Measurements on GaSb (F-43m) find a formation enthalpy of -41.9 kJ/mol.
Task: estimate the LAK result for wurtzite GaSb in P63mc (remark: doubtful: it includes the strain energy of another functional's geometry).
Answer: E_form -0.26 eV per atom

Q: What does SCAN give for a neutral N vacancy in TiN in P63/mmc (36-atom cell)?
A: The D(E) averaged from about 0.4 eV below to about 0.4 eV above E_F is 0.360 states/eV per atom.

As measured, BiSeI (Pnma) has an optical gap of 1.29 eV (roughly, at an unstated temperature, by diffuse reflectance, on a single crystal).
Task: estimate the HSEsol result for BiSeI (bismuth selenide iodide) in Pnma.
Answer: calculated E_g 2.17 eV

Task: estimate the GGA-PBEsol result for the (100) surface of CsCNO in Pnma (11.7 Å film).
Answer: calculated lowest direct band-gap energy E_dir 4.394 eV

Task: estimate the DFT-LDA result for FeNiB₂ in Pmc2₁ (remark: doubtful).
Answer: D(E) averaged from about 0.2 eV below to about 0.2 eV above E_F 0.243 states/eV per atom

Q: What does r2SCAN meta-GGA give for CoNiAg₂Cu₄ in Pm?
A: The mass per unit volume is 9.439 g cm⁻³, the avg. NN distance r_NN is 2.536 Å, the average distance from Co to its 12 nearest neighbors is 2.638 Å and the average distance from Ni to its 12 nearest neighbors is 2.632 Å.

Task: estimate the optB88-vdW result for Au on the Cu site (Au_Cu) in NiCuSi in F4̄3m (1 in 8).
Answer: D(E) averaged from about 0.4 eV below to about 0.4 eV above E_F 0.468 states/eV per atom

Measurements on bulk PbSe0.5Te0.5 (alloy, Fm-3m) find a band gap of 0.3 eV (300 K, optical gap).
Q: What does GGA-PBEsol give for a (010)-oriented ordered PbSe₀.₅Te₀.₅ surface in Pmc2₁ (22.6 Å film)?
A: The calculated E_g is 0.00 eV.

Q: What does GGA-PBE give for a neutral vacant Ga site (Va_Ga) in Sc₂GaN₃ in P3̄m1 (24-atom cell) (remark: doubtful)?
A: The M_tot per cell is 0.159 μB and the maximum local spin moment is 0.016 μB.

Q: What does GGA-PBEsol give for an ultrathin sheet of HfZrTaSe₆?
A: The E_vac − E_F is 5.01 eV.

Task: estimate the PBE+D3(BJ) result for a neutral Se self-interstitial (Seᵢ) in ordered GaSe₀.₇₅S₀.₂₅ in Imm2 (32-atom cell, from the pure elements) (remark: doubtful: the cells may differ in a second way, such as a distortion that only some of them made, so their differences needn't come from the stated change).
Answer: formation enthalpy 1.80 eV

Task: estimate the r2SCAN meta-GGA result for ordered Mg₀.₅Zn₀.₅Rh₂O₄ in F4̄3m (remark: doubtful: it includes the strain energy of another functional's geometry).
Answer: energy relative to the composition-weighted average of MgRh₂O₄ and ZnRh₂O₄ in their Fd3̄m forms -1.319 meV/atom

Q: What does MACE-MPA-0 (machine-learned potential) give for a (100)-oriented K₄OI₂ surface in I4/mmm (10.7 Å film)?
A: The E_surf is 0.18 J/m².

Q: What does r2SCAN+rVV10 give for a (112̄0)-oriented surface of LiOsO₃ (lithium osmate) in R3̄c (5.1 Å film)?
A: The D(E) averaged from about 0.2 eV below to about 0.2 eV above E_F is 0.586 states/eV per atom.

Task: estimate the RPBE+D3 result for P on the Se site (P_Se) (site 1 of 2) in ordered K₀.₅Na₀.₅LiSe in P4mm (under +1% of biaxial strain in the (001) plane, 25% P).
Answer: M_tot per cell 1 μB and maximum local spin moment 0.249 μB

Q: What does GGA-PBEsol give for NbVO₄ in I4₁md?
A: The volume is 10.8 Å3/atom.

Task: estimate the GGA-PBEsol result for a (001)-oriented FeSi-type RhSn surface (7.7 Å film).
Answer: D(E) averaged from about 0.2 eV below to about 0.2 eV above E_F 0.620 states/eV per atom

Task: estimate the r2SCAN+D3(BJ) result for an ultrathin sheet of ordered InSe₀.₇₅S₀.₂₅ in C2/m (2 layers).
Answer: conduction band minimum below the vacuum level 4.38 eV

Q: What does GGA-PBE give for a (112̄0)-oriented ordered Cd₀.₂Zn₀.₈S₀.₈Te₀.₂ surface in R3m (8.0 Å film)?
A: The E_surf is 0.23 J/m².

Q: What does optB88-vdW give for an ultrathin sheet of ordered In₀.₇₅Ga₀.₂₅Se in Pm (1 layer) (remark: doubtful)?
A: The conduction band minimum below the vacuum level is 4.82 eV.

Q: What does GGA-PBEsol give for a (112̄0)-oriented surface of HfC (hafnium monocarbide) in P6₃mc (5.7 Å film)?
A: The avg. NN distance r_NN is 2.157 Å, the slab thickness d between the centres of the outermost atoms is 3.911 Å and the minimum distance between any two atoms is 2.141 Å.

Task: estimate the GGA-PBEsol result for PdNi in P3̄m1.
Answer: D(E) averaged from about 0.2 eV below to about 0.2 eV above E_F 1.962 states/eV per atom, Fermi velocity averaged over the Fermi surface 2.055 10⁵ m/s, spin polarization ratio near the Fermi energy -74.10 % and maximum local spin moment 0.786 μB

Task: estimate the GGA-PBEsol result for the (001) surface of C49 TiSi2 in Cmcm (5.4 Å film) (remark: doubtful).
Answer: D(E) averaged from about 0.2 eV below to about 0.2 eV above E_F 0.476 states/eV per atom

Experimentally, bulk Al2O3 (θ, C2/m) has a band gap of 7.4 eV.
Task: estimate the BLYP result for a (001)-oriented θ-aluminium oxide surface in C2/m (11.0 Å film).
Answer: calculated E_g 2.78 eV

Task: estimate the PBE+D4 result for a neutral vacant As site (Va_As) (site 6 of 7) in GaAl₆As₇ in Cm (42-atom cell).
Answer: maximum local spin moment 0.313 μB

Q: What does HSE06@PBE give for an ultrathin sheet of BN (boron nitride) in Fmm2 (1 layer)?
A: The VBM depth below vacuum is 6.64 eV.

Task: estimate the GGA-PBE result for a (100)-oriented CsTlP₂S₆ surface in Imm2 (14.2 Å film).
Answer: VBM depth below vacuum 5.49 eV

Task: estimate the PBE+D3(BJ) result for a (112̄0)-oriented ordered CdS₀.₅Se₀.₅ surface in P3m1 (8.6 Å film) (remark: doubtful: it includes the strain energy of another functional's geometry).
Answer: E_surf 0.43 J/m²

Task: estimate the PBE+D3(BJ) result for TaMo3S6Se2 in Pm.
Answer: cell parameter a 5.580 Å, unit-cell parameter b 3.222 Å and unit cell dimension c 12.15 Å

Task: estimate the GGA-PBEsol result for the (110) surface of rock-salt YSb in Fm-3m (8.7 Å film).
Answer: avg. NN distance r_NN 3.000 Å, slab thickness d between the centres of the outermost atoms 6.838 Å and minimum distance between any two atoms 2.943 Å

Q: What does HSE06@PBE give for ordered SnTe₀.₂₅S₀.₇₅Se in P3m1?
A: The calculated E_g is 1.17 eV.

Task: estimate the GGA-PBE result for the (110) surface of zinc-blende AlP in F-43m (11.7 Å film).
Answer: avg. NN distance r_NN 2.359 Å, slab thickness d between the centres of the outermost atoms 10.11 Å and minimum distance between any two atoms 2.335 Å